First-principles data

Formula, Space group, Case, measured, Theory, Remark, Result
S3TaTeZr, P3m1, on the lattice of TaMoS3Te, -, optB88-vdW, -, electronic DOS in a window of about ±0.2 eV centered on the Fermi energy 0.743 states/eV per atom
C3Hf2Mo2, R3m, +1% biaxial strain in the (11-20) plane, -, DFT-PBE, -, electronic DOS in a window of about ±0.2 eV centered on the Fermi energy 0.581 states/eV per atom; E_strain 3.122 meV/atom; average of the two in-plane principal stresses (tension taken as positive) 3.935 GPa
WC-type molybdenum phosphide, -, "-2.4% uniaxial strain along [0001], other dimensions held", -, RPBE+SOC, -, electronic DOS in a window of about ±0.2 eV centered on the Fermi energy 0.392 states/eV per atom; ⟨vF⟩ 6.165 10⁵ m/s
Fe2PdPt, Cmmm, -, -, DFT-r2SCAN, -, electronic DOS in a window of about ±0.2 eV centered on the Fermi energy 0.583 states/eV per atom; ⟨vF⟩ 4.826 10⁵ m/s; spin polarisation of the electronic states near the Fermi level -52.75 %; maximum local spin moment 3.182 μ_B
AuGaSTe, R3m, -, -, revTPSS, -, electronic DOS in a window of about ±0.2 eV centered on the Fermi energy 0.123 states/eV per atom
La2NiTiO6, P4/mmm, -, -, DFT-PBEsol, -, electronic DOS in a window of about ±0.2 eV centered on the Fermi energy 0.182 states/eV per atom; spin polarisation of the electronic states near the Fermi level 5.62 %
SrNb2C2, P2/m, -, -, DFT-r2SCAN, -, electronic DOS in a window of about ±0.2 eV centered on the Fermi energy 0.458 states/eV per atom
CdTi, P4/nmm, -, -, DFT-PBE, -, electronic DOS in a window of about ±0.2 eV centered on the Fermi energy 0.634 states/eV per atom; ⟨vF⟩ 3.451 10⁵ m/s
Al2CuPt, P4mm, -, -, DFT (LDA), -, electronic DOS in a window of about ±0.2 eV centered on the Fermi energy 0.255 states/eV per atom; ⟨vF⟩ 8.467 10⁵ m/s
zinc blende gallium bismuthide, -, -, -, PBE+D3(BJ), -, electronic DOS in a window of about ±0.2 eV centered on the Fermi energy 0.096 states/eV per atom
Cu2HgNi, P4/mmm, -, -, DFT-r2SCAN, -, electronic DOS in a window of about ±0.2 eV centered on the Fermi energy 0.306 states/eV per atom; ⟨vF⟩ 5.369 10⁵ m/s
Ge5Sn3, P3m1, -, -, DFT-PBE, -, electronic DOS in a window of about ±0.2 eV centered on the Fermi energy 0.068 states/eV per atom
Zr5C2N3, R-3m, +1.5% shear strain between [11-20] and [1-100], -, DFT-PBE, -, electronic DOS in a window of about ±0.2 eV centered on the Fermi energy 0.233 states/eV per atom
CHfN2Ti2, P-3m1, -, -, BLYP, -, electronic DOS in a window of about ±0.2 eV centered on the Fermi energy 0.343 states/eV per atom
SnTi2, P6_3/mmc, -1% biaxial strain in the (0001) plane, -, TPSS, doubtful, electronic DOS in a window of about ±0.2 eV centered on the Fermi energy 0.562 states/eV per atom
NiPt, R-3m, -, "Ni0.5Pt0.5 (alloy, Fm-3m): ordered moment = 0.28 μB (for Ni, magnetic diffuse neutron scattering)", DFT (LDA), -, electronic DOS in a window of about ±0.2 eV centered on the Fermi energy 1.625 states/eV per atom; ⟨vF⟩ 3.196 10⁵ m/s; spin polarisation of the electronic states near the Fermi level -55.25 %; maximum local spin moment 0.705 μ_B